LDA predicts that ordered Cs0.5K0.5S (Imm2) (remark: doubtful) has a reciprocal of the direction-averaged inverse hole effective mass of 2.385 mₑ.
PBEsol gives Cu2STe (P-4m2) a bulk modulus K of 82 GPa.
PBEsol predicts that Ca4N2HI (R-3m) has a bulk modulus K of 55 GPa.
SevenNet-0 (machine-learned potential) gives B4NAs3 (Amm2) (remark: without LO-TO splitting) a maximum zone-center phonon frequency (no LO-TO splitting) of 776 cm^-1.
PBEsol predicts that Al2 In2 N1 Sb3 (Pmm2) has a Debye characteristic temperature from elastic data of 228.0 K.
r2SCAN predicts that Ta4Mo3Pt (Pmmm) has a cell volume per atom of 16.6 A^3/atom.
SevenNet-0 (machine-learned potential) predicts that ordered Zn0.5Cd0.5P2 (Pc) has a Hill-averaged shear modulus G_H of 14.11 GPa, a VRH Young's modulus of 38.54 GPa, an ω_max(Γ) of the simulation cell of 363.6 cm^-1, an energy of mixing ΔE_mix (reference states: CdP2 and ZnP2, both in space group Pna21) of 6.508 meV per atom, a Poisson's ratio (Voigt–Reuss–Hill average) of 0.365 and a longitudinal sound speed in the polycrystalline material of 4.188 km s⁻¹.
SevenNet-0 (machine-learned potential) gives Hf2 N1 Ti1 (P6_3/mmc) an elastic constant C44 of 26.16 GPa, a Poisson's ratio (Voigt–Reuss–Hill average) of 0.366, a longitudinal sound speed in the polycrystalline material of 4.225 km s⁻¹, a polycrystalline shear wave velocity of 1.943 km s⁻¹ and a Debye characteristic temperature from elastic data of 257.0 K.
SevenNet-l3i5 (machine-learned potential) gives W2CoNi (Pmm2) a formation energy of 0.04 eV per atom.
PBEsol predicts that Al6 Ca1 Pd1 (P4/mmm) (-2.4% (001) biaxial strain) has a cell volume per atom of 18.7 A^3/atom.
LDA predicts that Cd1 Sn1 Zn1 Zr1 (Pmmm) has an average DOS within approximately ±0.2 eV of the Fermi level of 0.379 states/eV per atom and an average Fermi velocity of 6.377 10⁵ m/s.
LDA predicts that ordered PbSe0.8Te0.2 (R3m) has an electron effective mass m* of 0.55 mₑ.
PET-OMAD-S+D3(BJ) (machine-learned potential) predicts that strontium monotelluride (P6_3/mmc) (at 1.5 gigapascals) has a cell volume per atom of 33.6 A^3/atom.
PBEsol predicts that Ag1 As1 S4 Zn1 (I-4) has a cell volume per atom of 20.7 A^3/atom.
AM05 gives H4 Rb2 Zn1 (I4/mmm) (remark: doubtful) a reciprocal of the direction-averaged inverse hole effective mass of 0.536 mₑ.
LDA gives Cd5 Se4 Te2 Zn1 (P3m1) (remark: doubtful: it includes the strain energy of another functional's geometry) a formation energy of -0.45 eV per atom.
As measured, Al1 Ir1 (Pm-3m) has a formation enthalpy of -185 kJ/mol (give or take 0.018, by direct synthesis calorimetry). LDA predicts that Al1 Ir1 (P4/mmm) has a formation energy of -0.95 eV per atom.
PBEsol predicts that As2 B7 Sb5 (R3m) (remark: doubtful) has an ε_∞ (isotropic average) of 11.12 and a mean long-wavelength refractive index of 3.334.
PBEsol predicts that ordered In0.2Al0.8P0.2As0.8 (R3m) has a cell volume per atom of 23.4 A^3/atom.
r2SCAN+rVV10 gives In1 Sc1 Se2 (P6_3/mmc) (-1% (0001) biaxial strain) a calculated minimum direct band gap of 1.096 eV.
PET-OMat-S+D3(BJ) (machine-learned potential) predicts that Cd3ZnSTe3 (R3m) (-1.5% biaxial strain in the (11-20) plane) has a cell volume per atom of 30.1 A^3/atom.
In the lab, FeSi (cubic B20, P213) shows a highest zone-centre phonon of 436 cm⁻¹ (Raman scattering). PBEsol gives FeSi (Pm-3m) (remark: without LO-TO splitting) a maximum zone-center phonon frequency (no LO-TO splitting) of 330 cm^-1.
When BeO (P42/mnm) at ambient pressure is measured, the volume is 6.97 Å³/atom (diffraction). WC gives beta-beryllium monoxide (at 5 gigapascals) a cell volume per atom of 7.1 A^3/atom.
MACE-MPA-0 (machine-learned potential) predicts that Ni1 O1 Zr3 (Cmcm) has a lowest zone-center optical phonon frequency (negative if imaginary) of 64.26 cm^-1.